Calculated properties

When Fe3Pt5 (C2/c) is calculated with r²SCAN, the electronic density of states near the Fermi level (within about 0.4 eV) is 0.571 states/eV per atom, the spin polarization near E_F is -45.88 % and the largest single-site spin moment (m_max) is 3.410 Bohr magnetons.

We ran HSE06 on an Al substitutional on Zn in tetragonal Pd8Zn2P (No. 123) (substitution level 1/8) (remark: doubtful: it includes the strain energy of another functional's geometry) and found that its substitution energy E_sub is -1.39 eV.

Experiment gives PbI2 (P63mc) a volume of 41.84 Å³/atom (diffraction). We ran r2SCAN+D3(BJ) on 4H-plumbous iodide (No. 186) and found that its atomic volume is 43.0 A^3/atom.

We ran HSE06 on trigonal CrTiHfN3 (No. 156) (remark: not the ground state) and found that its calculated E_g is 0.00 eV.

We ran r²SCAN on a Mn substitutional on Co in hexagonal Mo2Rh3Co3 (No. 187) (substitution level 1/9) and found that its substitution energy E_sub is -0.01 eV.

When a neutral C vacancy in rhombohedral Ti4CrCN4 (No. 160) (supercell size: 40 atoms) is calculated with r²SCAN, the electronic density of states near the Fermi level (within about 0.4 eV) is 0.361 states/eV per atom, the spin polarization near E_F is -2.64 %, the net magnetic moment of the simulation cell (spin only) is 9.349 Bohr magnetons and the largest single-site spin moment (m_max) is 2.438 Bohr magnetons.

When monoclinic Ca2AgGaN(001) surface (No. 11) (7.4 Å thick layer) is calculated with N12 (remark: doubtful: it includes the strain energy of another functional's geometry), the surface energy γ is 0.58 J m-2.

When Hf3TiV2Ta4C10 (Pm) is calculated with HSE06, the calculated E_g is 0.00 eV.

We ran PBEsol on a Se substitutional on S in monoclinic Sc4SbS2 (No. 11) (substitution level 1/8) and found that its electronic density of states near the Fermi level (within about 0.4 eV) is 0.595 states/eV per atom.

We ran r2SCAN+rVV10 on tetragonal AuCu3Al2(001) surface (No. 141) (5.7 Å thick layer) (remark: doubtful) and found that its vacuum work function is 4.61 eV.

When a neutral Ti-on-Zn antisite defect (next to 1 Ti, 6 Zn and 7 Zr) in orthorhombic Zr5TiZn6 (No. 65) (36-atom supercell, referenced to the pure elements) is calculated with HSE06 (remark: doubtful: it includes the strain energy of another functional's geometry), the energy of formation is 1.37 eV.

When tetragonal La2Pt2Au(100) surface (No. 127) (11.5 Å thick layer) is calculated with HSE06 (remark: doubtful: it includes the strain energy of another functional's geometry), the surface energy γ is 1.13 J m-2.

We ran r²SCAN on orthorhombic Ag2Cu7(110) surface (No. 71) (8.4 Å thick layer) and found that its mean nearest-neighbor separation is 2.499 Å, its film thickness measured between the outermost atomic centers is 6.566 Å and its min. internuclear distance is 2.444 Å.

When a neutral O vacancy (next to 2 Ni) in rhombohedral BiInNi2O6 (No. 146) (supercell size: 40 atoms) is calculated with HSEsol, the net magnetic moment of the simulation cell (spin only) is 10 Bohr magnetons and the largest single-site spin moment (m_max) is 1.642 Bohr magnetons.

When an As substitutional on O in spinel Mg2VO4 (substitution level 1/16) is calculated with HSE06 (remark: doubtful: it includes the strain energy of another functional's geometry), the substitution energy E_sub is 7.17 eV.

We ran r²SCAN on triclinic CaAsP2 (No. 2) and found that its formation enthalpy is -0.68 eV/atom.

We ran GAM on a Ta substitutional on Hf in rhombohedral GeHfO3 (No. 160) (substitution level 1/9) and found that its net magnetic moment of the simulation cell (spin only) is 0.999 Bohr magnetons and its largest single-site spin moment (m_max) is 0.588 Bohr magnetons.

When hexagonal Al3As2Sb(10-10) surface (No. 186) (3.6 Å thick layer) is calculated with r²SCAN, the calculated E_g is 2.17 eV.

When orthorhombic BiGaO3 (No. 62) is calculated with r2SCAN+D3(BJ), the average electron effective mass is 0.77 m_e.

When Y2NiZnO6 (R-3) is calculated with HSE06, the calculated E_g (direct) is 3.126 eV.

When a Ni substitutional on Ag (site 4 of 4) in monoclinic Ag4CdGe2S7 (No. 9) (substitution level 1/8) is calculated with DD-RSH-CAM, the calculated maximum gap around the Fermi energy is 1.976 eV, the calculated occupied-unoccupied gap is 1.976 eV, the net magnetic moment of the simulation cell (spin only) is 1 Bohr magnetons and the largest single-site spin moment (m_max) is 1.002 Bohr magnetons.

We ran PBEsol+DMFT on cubic MnFeNiGa (No. 216) and found that its largest screened d-shell local moment in the paramagnetic phase is 3.077 Bohr magnetons and its maximum equal-time d-shell moment is 3.342 Bohr magnetons.

We ran LDA on an In substitutional on Zn in tetragonal zinc diarsenide (No. 96) (substitution level 1/16) (remark: doubtful: it includes the strain energy of another functional's geometry) and found that its substitution energy E_sub is 0.66 eV.

When WIr3 (P63/mmc) is measured, the volume is 14.35 Å³/atom (diffraction). We ran MACE-MPA-0 (machine-learned potential) on D019 WIr3 and found that its atomic volume is 14.7 A^3/atom.